Calculations on Co$_{3}$Pd (#194) with HSE06 (remark: doubtful: it includes the strain energy of another functional's geometry) yield an E$_{f}$ of -0.13 eV atom⁻¹.
Calculations on Cd$_{2}$Zn$_{4}$S$_{5}$Te (#143) with LDA (remark: doubtful: it includes the strain energy of another functional's geometry) yield an E$_{f}$ of -0.66 eV atom⁻¹.
Calculations on InSbTe$_{2}$ (#166) with MACE-MPA-0 (machine-learned potential) yield an E$_{f}$ of -0.20 eV atom⁻¹.
Calculations on YbPb (#123) with MACE-MPA-0 (machine-learned potential) yield an E$_{f}$ of -0.55 eV atom⁻¹. Experiment gives it a formation enthalpy of -130 kJ/mol (300 K, direct synthesis calorimetry).
Calculations on Ga$_{5}$N$_{2}$P$_{2}$Sb (#160) with PBEsol yield an E$_{f}$ of -0.08 eV atom⁻¹.
With r2SCAN+SOC, we obtain for VIr$_{2}$Al$_{8}$ (#71) an E$_{f}$ of -0.63 eV atom⁻¹.
Calculations on W$_{2}$VMoS$_{2}$Te$_{5}$Se (#1) with r2SCAN+D3(BJ) yield an E$_{f}$ of -0.43 eV atom⁻¹.
With SevenNet-0 (machine-learned potential), we obtain for CaBi2O4 (C2/m) an E$_{f}$ of -1.77 eV atom⁻¹.
Calculations on CaNi$_{3}$PdGa$_{6}$ (#38) with PET-OMat-S (machine-learned potential) yield an E$_{f}$ of -0.45 eV atom⁻¹.
With LDA, we obtain for SrPdAuAs$_{2}$ (#129) (remark: doubtful: it includes the strain energy of another functional's geometry) an E$_{f}$ of -0.70 eV atom⁻¹.
With PBEsol, we obtain for InAl$_{2}$P$_{2}$Sb (#8) an E$_{f}$ of -0.30 eV atom⁻¹.
With PET-MAD-S 1.6 (machine-learned potential), we obtain for TaIrGe (#216) an E$_{f}$ of -0.67 eV atom⁻¹.
Calculations on Fe$_{5}$Co$_{3}$PdNi (#99) with PBEsol (remark: doubtful) yield an E$_{f}$ of 0.01 eV atom⁻¹.
With TM, we obtain for Mg$_{2}$AuAg (#225) (remark: doubtful: it includes the strain energy of another functional's geometry) an E$_{f}$ of -0.35 eV atom⁻¹.
With PET-OMAD-S (machine-learned potential), we obtain for Y$_{6}$Rh$_{4}$Zn$_{5}$Au (#38) an E$_{f}$ of -0.63 eV atom⁻¹.
With PBEsol, we obtain for HfV$_{2}$MoO$_{10}$ (#31) an E$_{f}$ of -2.51 eV atom⁻¹.
Calculations on MnP-type platinum silicide with r2SCAN yield an E$_{f}$ of -0.69 eV atom⁻¹. As measured, it has a formation enthalpy of -120 kJ/mol (298.15 K).
Calculations on HfZr$_{7}$Fe$_{2}$Ni$_{2}$As$_{4}$ (#8) with HSE06 (remark: doubtful: it includes the strain energy of another functional's geometry) yield an E$_{f}$ of -0.71 eV atom⁻¹.
Calculations on CuIrPt2Ni4Al8 (C2/m) with PET-OMat-S (machine-learned potential) yield an E$_{f}$ of -0.71 eV atom⁻¹.
Calculations on ZrCuGe (#62) with HSE06 (remark: doubtful: it includes the strain energy of another functional's geometry) yield an E$_{f}$ of -0.67 eV atom⁻¹.
Calculations on Fe$_{4}$Pt$_{3}$Ni (#123) with PBEsol yield an E$_{f}$ of -0.14 eV atom⁻¹.
With r2SCAN, we obtain for TiW$_{2}$NbSe$_{8}$ (#187) (remark: doubtful: it includes the strain energy of another functional's geometry) an E$_{f}$ of -0.82 eV atom⁻¹.
With BEEF-vdW, we obtain for HfZrTaSe6 (R3) (remark: doubtful: it includes the strain energy of another functional's geometry) an E$_{f}$ of -1.10 eV atom⁻¹.
With HSE06, we obtain for AgCuIn$_{2}$TeS$_{3}$ (#8) (remark: doubtful: it includes the strain energy of another functional's geometry) an E$_{f}$ of -0.51 eV atom⁻¹.
Calculations on TaMo$_{3}$S$_{4}$Se$_{4}$ (#6) with HSE06+D3(BJ) (remark: doubtful: it includes the strain energy of another functional's geometry) yield an E$_{f}$ of -0.94 eV atom⁻¹.
With r2SCAN, we obtain for Pd$_{3}$Tl$_{2}$SeS (#160) an E$_{f}$ of -0.42 eV atom⁻¹.
With OFR2, we obtain for Rb$_{3}$Ag$_{3}$As$_{2}$ (#166) an E$_{f}$ of -0.37 eV atom⁻¹.
Calculations on Na3LiMn2Br4Cl4 (Pm) with HSE06 yield an E$_{f}$ of -1.69 eV atom⁻¹.
Calculations on Hf$_{3}$Zr$_{2}$Ti$_{2}$N$_{7}$ (#12) with OFR2 (remark: doubtful: it includes the strain energy of another functional's geometry) yield an E$_{f}$ of -1.96 eV atom⁻¹.
With r2SCAN+SOC, we obtain for Li$_{2}$TlCl$_{3}$ (#71) an E$_{f}$ of -1.73 eV atom⁻¹.
With r2SCAN+SOC, we obtain for ScTa$_{2}$Ru (#71) an E$_{f}$ of -0.28 eV atom⁻¹.
With optB86b-vdW, we obtain for V$_{3}$PdCu (#107) (remark: doubtful: it includes the strain energy of another functional's geometry) an E$_{f}$ of -0.11 eV atom⁻¹.